crystal	symmetry	system	method	remark	result	measured
Ti2TaVSi4	Pmmm	+0.75% uniaxial strain along [010]	r²SCAN	-	longest Ta–X distance (X = first-shell neighbor) 2.920 Å; average Poisson strain -0.157 %	-
ScGaAl2N4	P3m1, no. 156	-	HSE03	-	computed direct band gap 3.988 eV	-
silica	I41/amd, no. 141	-	PBE0	-	computed Eg 8.70 eV	SiO2 (P3221): optical gap = 8.5 eV (the onset of absorption, not the exciton's peak, at 80 K, by optical absorption, on a single crystal)
CdZnNCl	P3m1, no. 156	-	PBE+D3(BJ)	-	unit cell dimension a 3.741 Å; c lattice constant 6.579 Å; calculated density 4.731 g/cm³; mean NN distance 2.117 Å	-
beta-nickel monoaluminide	-	+1% biaxial strain in the (001) plane	revPBE	-	computed Eg 0.00 eV	unstrained NiAl (CsCl structure, Pm-3m): band gap = 0 eV (metallic, no gap)
AlIn2GaO6	R3, no. 146	-	MACE-MPA-0+D3(BJ) (machine-learned potential)	-	compression modulus 188 GPa	-
CdZn2Te3	Imm2	-	MACE-MPA-0 (machine-learned potential)	-	Voigt–Reuss–Hill shear modulus 17.03 GPa; polycrystalline Young's modulus (Hill) 44.97 GPa	-
SrCaAl2O6	P4/mmm, no. 123	+1.5% uniaxial strain along [001], other dimensions held	MACE-MPA-0 (machine-learned potential)	-	strain energy per atom 1.700 meV atom⁻¹; axial stress under uniaxial loading (tensile positive) 3.157 GPa	-
Na2HCl	R-3m, no. 166	+1% biaxial strain in the (10-10) plane, other dimensions held	GGA-PBE	-	lowest zone-centre optic mode frequency (negative when imaginary) 115.7 cm⁻¹; average high-frequency dielectric constant 2.753; mean long-wavelength refractive index 1.659	-
CSi9	Cm	-1.2% uniaxial strain along [001]	Tersoff (force field)	-	strain energy per atom 1.578 meV atom⁻¹; axial stress under uniaxial loading (tensile positive) -2.403 GPa	-
cubic perovskite yttrium orthoaluminate	Pm-3m, no. 221	-	GGA-PBE	doubtful: it includes the strain energy of another functional's geometry	E_f -3.16 eV/atom	YAlO3 (perovskite, Pnma): formation enthalpy = -1813.4 kJ/mol, or -3.7589 eV/atom (298 K)
TiGeSiO6	P2	-	GGA-PBEsol	-	conduction-band effective mass 2.84 m_0	-
Hf2Ti3CN4	R3m, no. 160	-3% biaxial strain in the (0001) plane, other dimensions held	r²SCAN	-	electronic DOS in a window of about ±0.2 eV centered on the Fermi energy 0.327 states/eV per atom	-
Ag3Au5	I4/mmm, no. 139	+2% biaxial strain in the (110) plane	EAM (force field)	-	strain energy per atom 3.214 meV atom⁻¹; mean in-plane stress σ∥ (positive = tensile) 1.422 GPa	-
In2Sb2Se3Te3	Imm2, no. 44	-1% uniaxial strain along [001]	r²SCAN	-	average volume per atom 28.4 A^3/atom	-
K3TaNb2O9	Cm, no. 8	+1% biaxial strain in the (001) plane	GGA-PBEsol	-	average volume per atom 12.9 A^3/atom	-
rocksalt yttrium monotelluride	-	-	PET-OMat-S (machine-learned potential)	-	Voigt–Reuss–Hill shear modulus 15.72 GPa; polycrystalline Young's modulus (Hill) 43.38 GPa; C11 144.8 GPa; C12 17.71 GPa; C44 2.72 GPa	-
In4Ga2P3As3	Cm, no. 8	-	PET-OMAD-S (machine-learned potential)	without LO-TO splitting	highest optical phonon frequency at Γ 325 cm⁻¹	-
Ga4Al2N3P3	P3m1, no. 156	-	SevenNet-l3i5 (machine-learned potential)	-	Voigt–Reuss–Hill shear modulus 40.38 GPa; polycrystalline Young's modulus (Hill) 106.2 GPa; C11 132.5 GPa; C12 68.43 GPa; C13 69.68 GPa; C33 195.7 GPa	-
CrPtS4	P2/m, no. 10	-	rev-vdW-DF2	-	mean S-site bond distance (CN = 3) 2.383 Å	-
TmFe4Al8	I4/mmm	-	GGA-PBE	-	unit cell dimension a 8.669 Å; c lattice constant 5.014 Å	a = 8.695, c = 5.015 Å (CeMn4Al8 type)
FeMn2Pt	Pmmm	-	PET-OMat-S (machine-learned potential)	not the ground state	compression modulus 169 GPa	-
Ge4TeSe3	R3m	at 8 GPa	GGA-PBEsol	-	lowest zone-centre optic mode frequency (negative when imaginary) 21.30 cm⁻¹	-
TiSn3S6Se2	Cm, no. 8	-	GLLB-SC	-	hole effective mass mh* harmonically averaged over directions 0.719 m_0	-
alpha-Zn3P2	P42/nmc	+1.6% uniaxial strain along [100]	HSE06@PBE	-	computed Eg 0.93 eV	unstrained Zn3P2 (P42/nmc): band gap = 1.5 eV
silver aluminum sulfide	R3m, no. 160	-	PBE0	-	computed Eg 3.31 eV	AgAlS2 (chalcopyrite, I-42d): band gap = 3.13 eV
SnV2S6	-	two-dimensional crystal	GGA-PBEsol	-	work function φ 5.75 eV	-
Pb6S5Se	P-6m2, no. 187	-	GGA-PBEsol	-	average volume per atom 31.9 A^3/atom	-
CsCl-type YCu	-	-	r²SCAN	-	electronic DOS in a window of about ±0.2 eV centered on the Fermi energy 0.555 states/eV per atom; Fermi-surface average of vF 6.258 10⁵ m/s	-
TiCd	Pm-3m, no. 221	-	GGA-PBE	doubtful: it includes the strain energy of another functional's geometry	E_f 0.09 eV/atom	-
rock-salt NbC	Fm-3m	-	revPBE	-	electronic density of states at the Fermi level N(EF) 0.382 states/eV per atom; Fermi-surface average of vF 7.906 10⁵ m/s	-
NbCrMo	P3m1	-	r²SCAN	-	electronic DOS in a window of about ±0.2 eV centered on the Fermi energy 0.569 states/eV per atom; Fermi-surface average of vF 6.410 10⁵ m/s	-